{"formula": "zirconium tetrachloride", "sg": "P2/c, monoclinic", "xc": "MACE-MPA-0+D3(BJ) (machine-learned potential)", "average volume per atom [A^3/atom]": 28.4, "measured": "volume = 27.82 Å³/atom (diffraction)"}
{"formula": "magnesium oxide", "sg": "F-43m, cubic", "xc": "rigid-ion Morse (force field)", "average volume per atom [A^3/atom]": 12.1, "measured": "MgO (Fm-3m): volume = 9.34 Å³/atom (diffraction)"}
{"formula": "Al5GaN6", "sg": "P3m1, trigonal", "xc": "PET-OMat-S (machine-learned potential)", "average volume per atom [A^3/atom]": 10.8}
{"formula": "rhombohedral molybdenum disulfide", "case": "P = 1 GPa", "xc": "GFN1-xTB (tight binding)", "remark": "doubtful: it relaxed to a cell whose proportions differ from the given one's by over 8%", "average volume per atom [A^3/atom]": 17.5, "measured": "MoS2 (R3m) at ambient pressure: volume = 17.61 Å³/atom (diffraction)"}
{"formula": "Ti4Nb4C5", "sg": "Cm", "case": "+1.2% biaxial strain in the (001) plane", "xc": "DFT-PBEsol", "average volume per atom [A^3/atom]": 12.7}
{"formula": "MnSeTe", "sg": "P21/c, monoclinic", "case": "+2.4% uniaxial strain parallel to [001]", "xc": "DFT-PBEsol", "average volume per atom [A^3/atom]": 19.9}
{"formula": "Cu2GaInTe4", "sg": "I-4, tetragonal", "xc": "PET-OMAD-S (machine-learned potential)", "average volume per atom [A^3/atom]": 28.3}
{"formula": "C3Si", "sg": "P-4m2", "case": "+1% biaxial strain in the (001) plane", "xc": "RPBE", "average volume per atom [A^3/atom]": 8.3}
{"formula": "HfNbO6Pb2", "sg": "P4/mmm, tetragonal", "case": "-1.2% isotropic strain within the (110) plane", "xc": "DFT-PBEsol", "average volume per atom [A^3/atom]": 13.3}
{"formula": "CdMnO6Ti2", "sg": "R3, rhombohedral", "case": "-0.75% isotropic strain within the (0001) plane", "xc": "DFT-PBE", "average volume per atom [A^3/atom]": 11.4}
{"formula": "AlGaN2", "sg": "R3m, rhombohedral", "xc": "SevenNet-l3i5 (machine-learned potential)", "average volume per atom [A^3/atom]": 11.2}
{"formula": "Hf2LaNaO6", "sg": "P4/mmm, tetragonal", "xc": "MACE-MPA-0+D3(BJ) (machine-learned potential)", "average volume per atom [A^3/atom]": 13.6}
{"formula": "I6LiNaO16", "sg": "P-4, tetragonal", "xc": "DFT-PBE", "average volume per atom [A^3/atom]": 16.4}
{"formula": "ErGe2Ni9", "sg": "I41/amd, tetragonal", "xc": "DFT-PBE", "average volume per atom [A^3/atom]": 12.6}
{"formula": "BiO6Pb2Ta", "sg": "I4/m, tetragonal", "xc": "MACE-MPA-0 (machine-learned potential)", "average volume per atom [A^3/atom]": 15.4}
{"formula": "BInP2", "sg": "P3m1, trigonal", "case": "+2% uniaxial strain parallel to [0001]", "xc": "DFT-PBEsol", "average volume per atom [A^3/atom]": 17.8}